Calculated properties

| Crystal | Space group | Case | Method | Remark | Result | lab value |
|---|---|---|---|---|---|---|
| GaAl₂BAs₄ | No. 6 | neutral arsenic vacancy defect (VAs) (site 2 of 4), cell size N_atoms = 32 | PBE+D3 | - | total magnetization of the cell 0.917 μ_B; largest local spin magnetic moment μ_spin 0.578 μ_B | - |
| SnPbGe₂Se₂S₂ | No. 6 | - | HSE06@PBE | - | theoretical band gap 1.32 eV | - |
| Ba2PbTiO6 | Cm | neutral O interstitial, 30-atom cell, from the pure elements | PBE | - | formation energy E_f 1.02 eV | - |
| Cr4O4BrCl3 | - | sheet | r²SCAN | - | magnetization M 1.00 Bohr magnetons per atom | - |
| CrZn₂Te₃ | No. 44 | (010) slab, slab thickness = 13.2 Å | PBE | - | mean nearest-neighbor separation 2.645 angstrom; slab thickness between the outermost nuclei 11.46 angstrom; min. internuclear distance 2.602 angstrom | - |
| Sn₂GeSiO₈ | No. 6 | - | PBEsol | - | unit cell dimension a 4.503 angstrom; cell length b 3.015 angstrom; c-axis length 9.169 angstrom | - |
| VW2Si6 | C2/m | (010) surface, 6.7 Å film | PBE | - | work function φ 4.25 eV | - |
| AuCdSn₂ | No. 164 | (10-10) slab, slab thickness = 7.8 Å | PBE | - | electronic density of states near the Fermi level (within about 0.2 eV) 0.374 states/eV per atom | - |
| Mo₃ReS₇Te | No. 156 | neutral fluorine interstitial (Fᵢ), cell size N_atoms = 36 | r²SCAN+D3(BJ) | - | electronic density of states near the Fermi level (within about 0.4 eV) 0.127 states/eV per atom | - |
| ZrTi2N3 | I4/mmm | Mo substituting for Ti, 1 in 10 | r²SCAN+SOC | - | electronic density of states near the Fermi level (within about 0.4 eV) 0.380 states/eV per atom | - |
| tungsten silicide | - | (110)-oriented slab, ~11 Å thick, outermost W replaced by Ta | PBEsol | - | work function φ 3.87 eV | - |
| scandium orthoaluminate | No. 155 | indium-on-aluminum substitution (InAl), 1 of 8 replaced | r²SCAN | doubtful: it includes the strain energy of another functional's geometry | substitution energy E_sub 3.86 eV | - |
| CaFe₂PAs | No. 107 | neutral phosphorus vacancy defect (VP), cell size N_atoms = 25 | PBEsol | - | electronic density of states near the Fermi level (within about 0.4 eV) 0.685 states/eV per atom; DOS spin polarization near EF -14.50 %; total magnetization of the cell 4.758 μ_B; largest local spin magnetic moment μ_spin 1.616 μ_B | - |
| Hg₃S₂Te | No. 156 | (11-20) slab, slab thickness = 8.8 Å | PBE+D3(BJ) | - | valence band maximum below the vacuum level 5.27 eV | - |
| InGaAlP₃ | No. 8 | (010) slab, slab thickness = 8.0 Å | MS2 | - | theoretical lowest direct bandgap 1.875 eV | - |
| AgCoAl | No. 107 | (110) slab, slab thickness = 8.2 Å | PBEsol | - | work function φ 4.70 eV | - |
| ordered GeS₀.₅Se₀.₅ | No. 6 | atomically thin sheet, 1L | rev-vdW-DF2 | - | me* 0.23 m_e | - |
| Cd3S2Se | P3m1 | Al substituting for Cd (site 5 of 6), 1 in 18 | PBE | - | theoretical largest gap near EF 0.865 eV; theoretical occupied-unoccupied gap 0.000 eV | - |
| wurtzite gallium(III) nitride | - | (10-10) slab, slab thickness = 5.6 Å | PBE | - | specific surface energy 1.40 J m-2 | - |
| ordered MoS₀.₅Te₁.₅ | No. 156 | neutral molybdenum vacancy defect (VMo) (next to 3 S and 3 Te), 24 atoms per supercell, pure elements as reference | rev-vdW-DF2 | - | formation energy E_f 3.66 eV | - |
| FeNiB₂ | No. 31 | (100) slab, slab thickness = 9.2 Å | PBE | doubtful | mean nearest-neighbor separation 1.939 angstrom; slab thickness between the outermost nuclei 7.728 angstrom; min. internuclear distance 1.790 angstrom | - |
| PbSiC₂ | No. 160 | (11-20) slab, slab thickness = 10.2 Å | PBEsol | - | theoretical band gap 0.00 eV | - |
| hafnium(IV) selenide | - | phosphorus-on-selenium substitution (PSe) in a sheet, doped with 3.12% phosphorus | PBEsol | - | work function φ 5.52 eV | - |
| M'-yttrium orthotantalate | No. 13 | nitrogen-on-oxygen substitution (NO) (4-fold site), doped with 12.5% nitrogen | PBEsol | - | theoretical largest gap near EF 2.452 eV; theoretical occupied-unoccupied gap 0.032 eV | YTaO4 (P2/c): optical gap 5.1 eV (at an unstated temperature, from absorption and luminescence, on a powder) |